Calculated properties

formula & symmetry & system & method & remark & result & experiment \\
\hline
BaNbNiAs$_2$ & I$\bar{4}$m2, #119 & - & GGA-PBEsol & - & computed VBM–CBM gap 0.0 eV & - \\
Sc2ZnAl3 & R-3m & +1.5% biaxial strain in the (0001) plane, other dimensions held & r²SCAN & without LO-TO splitting & highest-frequency Γ mode without LO–TO splitting 423 cm⁻¹ & - \\
Al$_2$ZrN$_2$ & R$\bar{3}$m, #166 & - & r²SCAN+D3(BJ) & - & lowest optical phonon frequency at Γ (imaginary shown as negative) 180.4 cm⁻¹ & - \\
R-niobium pentoxide & - & - & GGA-PBEsol & without LO-TO splitting & highest-frequency Γ mode without LO–TO splitting 813 cm⁻¹ & highest zone-centre phonon = 995 cm⁻¹ (N, 298 K) \\
Ti$_2$S$_2$SeTe & P3m1, #156 & - & rev-vdW-DF2 & - & mean density of states in a window of roughly ±0.2 eV centred on E$_F$ 0.398 states/eV per atom & - \\
LiZn2AlSe4 & I-4 & - & GGA-PBEsol & - & m$_e$* 0.16 m_0 & - \\
BiTeF & P6$_3$mc, #186 & - & optPBE-vdW & doubtful & m$_e$* 0.29 m_0 & - \\
HfZr$_4$S$_3$Se$_7$ & P3m1, #156 & +1% uniaxial strain along [11-20] & PBEsol0 & - & computed smallest direct gap 2.174 eV & - \\
La$_2$AlSbTe$_6$ & Cm, #8 & - & rVV10 & - & computed VBM–CBM gap 0.6 eV & - \\
Ta$_5$Zn & P$\bar{6}$2m, #189 & - & r²SCAN & - & E$_{form}$ 0.2 eV/atom & - \\
MgCd$_2$ZnTe$_4$ & I$\bar{4}$, #82 & - & r²SCAN & - & E$_{form}$ -0.7 eV/atom & - \\
Hg$_2$Cd$_3$S$_2$Te$_3$ & Imm2, #44 & - & r²SCAN & - & E$_{form}$ -0.5 eV/atom & - \\
RhAlCu$_6$ & P4/mmm, #123 & - & GGA-PBEsol & doubtful & mean density of states in a window of roughly ±0.2 eV centred on E$_F$ 0.283 states/eV per atom & - \\
scheelite-type PbWO4 & I41/a & started as I41/a & DSH & - & computed VBM–CBM gap 5.2 eV & optical gap = 4.2 eV (room-temperature reflectance maximum) \\
CsRb$_4$Cl$_5$ & Immm, #71 & - & optB88-vdW & doubtful: it includes the strain energy of another functional's geometry & E$_{form}$ -2.2 eV/atom & - \\
HgAlSI & P3m1, #156 & - & r²SCAN & - & lowest optical phonon frequency at Γ (imaginary shown as negative) 16.95 cm⁻¹ & - \\
In$_3$GaAlN$_5$ & R3m, #160 & +3% biaxial strain in the (10-10) plane & GFN1-xTB (tight binding) & - & lowest optical phonon frequency at Γ (imaginary shown as negative) 46.12 cm⁻¹ & - \\
MgLu2HfO6 & R3 & - & r²SCAN & without LO-TO splitting & highest-frequency Γ mode without LO–TO splitting 674 cm⁻¹ & - \\
HfSn$_2$S$_4$Se$_2$ & Cm, #8 & -1.2% biaxial strain in the (001) plane & HSE06+D3(BJ) & - & computed smallest direct gap 1.624 eV; strain energy 3.307 meV per atom; mean in-plane stress (negative in compression) -1.973 GPa & - \\
AgCuHgSnSe4 & I-4 & - & r²SCAN & without LO-TO splitting & highest-frequency Γ mode without LO–TO splitting 224 cm⁻¹ & - \\
YPdHgGe$_2$ & I$\bar{4}$m2, #119 & - & r²SCAN & without LO-TO splitting & highest-frequency Γ mode without LO–TO splitting 278 cm⁻¹ & - \\
γ′-TiCo$_3$ & - & - & GGA-PBEsol & - & cell volume per atom 11 A^3/atom & volume = 11.38 Å³/atom (diffraction) \\
W$_2$MoGeC$_4$ & P3m1, #156 & - & HSE03 & - & mean density of states in a window of roughly ±0.2 eV centred on E$_F$ 0.379 states/eV per atom & - \\
Ba$_3$Se$_2$Te & P$\bar{3}$m1, #164 & - & r²SCAN & - & E$_{form}$ -2.3 eV/atom & - \\
Lu$_6$TeO$_{12}$ & R$\bar{3}$, #148 & on the lattice of Y6TeO12 & GGA-PBEsol & - & ⟨d$_{NN}$⟩ 2.097 angstrom; avg. NN distance at the Lu site (7 neighbors) 2.335 angstrom & - \\
Mo3Ru & P4/mmm & - & GGA-PBEsol & - & mean density of states in a window of roughly ±0.2 eV centred on E$_F$ 1.162 states/eV per atom; average v$_F$ 3.540 10⁵ m/s; orientationally averaged unscreened plasma frequency 6.497 eV; in-plane Drude plasma frequency 6.639 eV; intraband plasma frequency ω$_p$ (E ∥ c) 6.205 eV; direction-averaged resistivity scaling figure of merit (ρ$_{0λ}$) 5.516 10⁻¹⁶ Ω m² & - \\
CsRbNa2ZrTiO6 & Amm2 & - & PBE0-1/3+SOC & - & E$_{mix}$ (ref. CsRbNa$_2$Ti$_2$O$_6$ and CsRbNa$_2$Zr$_2$O$_6$, both Amm2) 6.633 meV per atom & - \\
Rb$_2$NaInCl$_6$ & Fm$\bar{3}$m, #225 & - & TASK & - & absorption edge at α = 10 μm⁻¹ 5.890 eV; reflectivity at 589 nm 4.944 %; real refractive index (589 nm) 1.572; extinction coefficient k at 589 nm 0.000; real refractive index (193 nm) 1.574; extinction coefficient k at 193 nm 0.123 & - \\
ReAlPb & I4mm, #107 & - & GGA-PBEsol & - & elastic constant C$_{44}$ 114.2 GPa; ν$_{VRH}$ 0.221; longitudinal wave speed c$_L$ in a polycrystal 4.468 km/s; transverse elastic wave velocity in the polycrystal 2.673 km/s; Debye temperature from elastic wave velocities 340.1 K & - \\
Cr$_8$Al$_3$B & P422, #89 & on the lattice of W8Al3B & HSE & - & computed VBM–CBM gap 0.0 eV & - \\
CaHgNi$_4$ & F$\bar{4}$3m, #216 & - & PET-OMat-S (machine-learned potential) & - & E$_{form}$ -0.1 eV/atom & - \\
ZrW$_2$S$_6$ & C2/m, #12 & - & vdW-DF2 & - & cell volume per atom 22 A^3/atom & - \\